Computed values

Calculations on Ba2AuP [Fm-3m] with r2SCAN+rVV10 yield an incompressibility of 44 GPa.

Calculations on ZrGe3 [Cmcm] with DFT (r2SCAN) yield an incompressibility of 108 GPa.

Calculations on CsNaCaI3Br [Pmc2_1] with DFT (r2SCAN) yield an incompressibility of 15 GPa.

Calculations on Co2Al4O9 [P-3c1] with DFT (r2SCAN) yield an incompressibility of 263 GPa.

With DFT (r2SCAN), we obtain for WOsB2 [P-6m2] an incompressibility of 343 GPa.

With DFT (r2SCAN), we obtain for Ti2VMoC4 [R-3m] an incompressibility of 300 GPa.

With r2SCAN+rVV10, we obtain for K2AgAu2 [Imm2] an incompressibility of 38 GPa.

Calculations on Cd6InSb4I3 [R3] with r2SCAN+rVV10 yield an incompressibility of 31 GPa.

Calculations on W4Mo3Te6S8 [R3] with r2SCAN+rVV10 yield an incompressibility of 44 GPa.

Calculations on orthorhombic CrVO4 with DFT (r2SCAN) yield an incompressibility of 109 GPa. In the lab, it shows a bulk modulus of 63 GPa (orthorhombic CrVO4-type (phase III), 300 K, high-pressure powder XRD).

With DFT (r2SCAN), we obtain for Li16Cu32GaGe3Si12 [I4mm] an incompressibility of 107 GPa.

Calculations on Tl3In3Se2S4 [C2/m] with DFT (r2SCAN) yield an incompressibility of 51 GPa.